First-principles data

Be1 Cd1 Ge1 O4 in I-4, No. 82 by SevenNet-0+D3(BJ) (machine-learned potential) → lowest ω_opt(Γ) (< 0 if imaginary) 108.4 cm-1
Co3 Pd1 in Pmmn, No. 59 by HSE (remark: doubtful: it includes the strain energy of another functional's geometry) → E_f -0.1 eV atom⁻¹
Ag1 Cl6 Cu1 in P312, No. 149 by HSE → calculated band gap Eg 0.0 eV
Au1 Fe2 Sc3 in P4/mmm, No. 123 by GGA-PBEsol → E_f -0.3 eV atom⁻¹
Ag8 As6 Ba4 Bi1 Sn1 in I-42m, No. 121 by r²SCAN → atomic volume 25 Å^3/atom
Gd9ZnGa2 in Cmmm by optPBE-vdW → DOS near EF (about ±0.4 eV) 2.342 states/eV per atom, spin polarisation near the Fermi level -51.31 %, largest local spin magnetic moment μ_spin 6.987 μ_B
PbAg2SnS4 in I222, started as I222 (form 1) by evGW0@r²SCAN → calculated minimum direct band gap 0.932 eV
Cd2 Cs2 K1 Mg2 Rb1 Sb4 in Fmm2, No. 42 by HSE → atomic volume 36 Å^3/atom
gamma-GaSe in R3m by SevenNet-l3i5+D3(BJ) (machine-learned potential) → atomic volume 25 Å^3/atom [lab value: GaSe (P63/mmc): volume = 24.24 Å³/atom (diffraction)]
Fe2 Sn4 Zn1 in R-3m, No. 166 by PET-OMat-S (machine-learned potential) (remark: not the ground state) → bulk modulus B 44 GPa
Al5 Co1 Cu3 Ni1 in Cm, No. 8 by PET-OMat-S (machine-learned potential) → G_VRH 66.01 GPa, Young's modulus (Voigt–Reuss–Hill average) 168.7 GPa, polycrystalline Poisson's ratio ν (Hill average) 0.278, polycrystalline longitudinal elastic wave velocity vl 6.260 km/s, polycrystalline shear wave velocity 3.472 km/s, Debye temperature ΘD from the average sound velocity 484.3 K
fcc Rn by HSE06+D3 (remark: doubtful: two programs disagree under rVV10) → atomic volume 77 Å^3/atom
B13 N2 in R-3m, No. 166 by LAK (remark: doubtful: it includes the strain energy of another functional's geometry) → E_f -0.2 eV atom⁻¹
calcium metagermanate wollastonite in P-1, No. 2 by rigid-ion Morse (force field) → atomic volume 14 Å^3/atom [lab value: volume = 14.31 Å³/atom (diffraction)]
As1 Au1 Ca1 in I41md, No. 109 by mBEEF → DOS near EF (about ±0.2 eV) 0.276 states/eV per atom, energy difference ΔE with respect to the P-6m2 phase 41.09 meV per atom
NbCu2Al in P4/mmm by HSE → DOS near EF (about ±0.2 eV) 0.441 states/eV per atom, average electron speed at the Fermi level 6.362 10⁵ m/s, G_VRH 69.35 GPa, Young's modulus (Voigt–Reuss–Hill average) 179.8 GPa, elastic stiffness coefficient c11 209.1 GPa, elastic stiffness coefficient c12 119.6 GPa
Mg2 O6 Sb1 Y1 in R3, No. 146 by GGA-PBEsol → E_f -2.6 eV atom⁻¹
Co2 Ge2 Ni1 Ru1 in P3m1, No. 156 by DFT-LDA (remark: without LO-TO splitting) → highest optical phonon frequency at Γ 287 cm-1
Fe5 Ga1 Ti4 in P4/mmm, No. 123 by PET-OMat-S (machine-learned potential) (remark: without LO-TO splitting) → highest optical phonon frequency at Γ 372 cm-1
Ga4 Hf1 Lu1 Ni2 in Amm2, No. 38 by HSE (remark: doubtful: it includes the strain energy of another functional's geometry) → E_f -0.7 eV atom⁻¹
As1 Te1 in Fm-3m, No. 225, -1% [001] uniaxial strain by PBEsol+SOC → atomic volume 25 Å^3/atom
O1 Pb2 Po1 in P4/nmm, No. 129 by HSE → calculated minimum direct band gap 1.144 eV
F6 In1 V1 Zn1 in P312, No. 149, non-spin-polarized by GGA-PBEsol → atomic volume 16 Å^3/atom
L10 NiPt by GGA-PBEsol → DOS near EF (about ±0.2 eV) 1.561 states/eV per atom, average electron speed at the Fermi level 3.094 10⁵ m/s, spin polarisation near the Fermi level -40.00 %, largest local spin magnetic moment μ_spin 0.664 μ_B [lab value: Ni0.5Pt0.5 (alloy, Fm-3m): ordered moment = 0.28 μB (for Ni, magnetic diffuse neutron scattering)]
Cu1 Ga2 Pt1 Sr1 in P4/nmm, No. 129 by r²SCAN+D3(BJ)-ATM → atomic volume 19 Å^3/atom
NaCrTe2 in P-3m1 by HSE → magnetic moment 0.8 μ_B/atom [lab value: saturation moment per atom = 0.65 μB (single crystal, in a saturating field, 2 K, SQUID magnetometry)]
tetragonal yttrium orthoniobate in I41/a, No. 88 by r²SCAN → atomic volume 12 Å^3/atom [lab value: YNbO4 (C2/c): volume = 12.22 Å³/atom (diffraction)]
Al1 Ni2 Ta1 in P4/mmm, No. 123 by SevenNet-l3i5 (machine-learned potential) → elastic stiffness coefficient c44 67.41 GPa, polycrystalline Poisson's ratio ν (Hill average) 0.387, polycrystalline longitudinal elastic wave velocity vl 4.831 km/s, polycrystalline shear wave velocity 2.072 km/s, Debye temperature ΘD from the average sound velocity 294.9 K [lab value: Al1 Ni2 Ta1 (Heusler, Fm-3m): Debye temperature = 299 K]
Cu2 O3 Sr1 in Pmmn, No. 59 by GGA-PBEsol → a-axis length 3.922 Å, b lattice parameter 11.44 Å, unit cell dimension c 3.500 Å, ρ_calc 5.559 g cm⁻³, ⟨dNN⟩ 2.007 Å, min. O–1NN distance 1.885 Å
Ge3 S4 Zn1 in R-3m, No. 166 by GGA-PBEsol → bulk modulus B 77 GPa
Be2 Hf1 in P6/mmm, No. 191, +2.25% [11-20] uniaxial strain by GW (G0W0 from PBEsol) → DOS near EF (about ±0.2 eV) 0.517 states/eV per atom, average electron speed at the Fermi level 5.270 10⁵ m/s
C4 Cl3 Co1 O4 Pb1 in R3, No. 146 by HSE06+D3 (remark: doubtful) → directionally averaged hole effective mass (harmonic mean) 4.418 m_e